Computed values

## Ba2IrO4 (I4/mmm)
LDA results
density of electronic states g(E) within roughly 0.2 eV on either side of the Fermi level: 0.477 states/eV per atom

## CdSe4TiZn (I-4), ε_biax = -3% in the (001) plane
PBEsol results
directional harmonic mean hole mass ⟨1/mh*⟩⁻¹: 0.610 mₑ
strain-induced change in total energy: 8.252 meV atom⁻¹
average in-plane normal stress (+ tensile, − compressive): -1.705 GPa

## Al5GaN6 (P31m), under uniaxial strain of -1.5% in the [0001] direction
LDA results
strain-induced change in total energy: 2.497 meV atom⁻¹
uniaxial stress σ (positive in tension): -5.053 GPa

## cubic perovskite GeO3Pb, under uniaxial strain of +2% in the [001] direction
PBEsol results
volume: 11.4 A^3/atom
expt.: unstrained GeO3Pb (R-3): volume 17.08 Å³/atom (293 K, diffraction)

## Ge2N8Si3Zr (C2)
PBEsol results
B0: 187 GPa

## Cd2HgS2Se (P3m1)
vdW-DF-cx results
modulus of rigidity (Hill average): 12.91 GPa
aggregate Young's modulus Y (VRH): 35.91 GPa
elastic constant C11: 77.04 GPa
elastic constant C12: 45.58 GPa
elastic constant C13: 41.23 GPa
elastic constant C33: 81.71 GPa

## O4SiSn (Cmmm)
PBE results
volumetric mass density: 5.711 g/cc
avg. NN distance rNN: 1.858 Å
a: 6.331 Å
lattice parameter b: 6.503 Å
unit-cell parameter c: 2.978 Å
mean distance d_avg of the 6 nearest atoms from the Si site: 1.850 Å

## IrRu3 (Pmm2), ε_biax = +1.5% in the (001) plane
PET-OMat-S (machine-learned potential) results
strain-induced change in total energy: 12.32 meV atom⁻¹
average in-plane normal stress (+ tensile, − compressive): 9.129 GPa

## BrCl2Lu2P (P2/m)
HSE06 results
computed lowest direct bandgap: 2.748 eV

## C2N3Ti5 (R-3m), ε_biax = -2% in the (0001) plane
PBEsol results
strain perpendicular to the (0001) plane: 1.176 %

## CdO4Zn3 (Cm), same cell size and shape as MgZn3O4
rSCAN results
computed lowest direct bandgap: 0.854 eV
expt.: CdO4Zn3 (alloy, P63mc): band gap 2.46 eV (film, near-band-edge luminescence)

## InGa3Sb4 (Amm2)
PBE results
remark: doubtful: it includes the strain energy of another functional's geometry
ΔHf: -0.14 eV per atom

## CO2 (Ima2), +2% biaxial strain in the (010) plane
PBE+D3(BJ) results
computed VBM–CBM gap: 6.61 eV

## GeO, sheet
PBEsol results
ionization potential: 5.59 eV

## B1 FNa
GW (G0W0@PBE) results
computed VBM–CBM gap: 11.08 eV
expt.: band gap 11.5 eV (approximate value)

## Ge3Sc2Se3Te3 (C2/m), at 1.5 gigapascals
PBE results
volume: 25.5 A^3/atom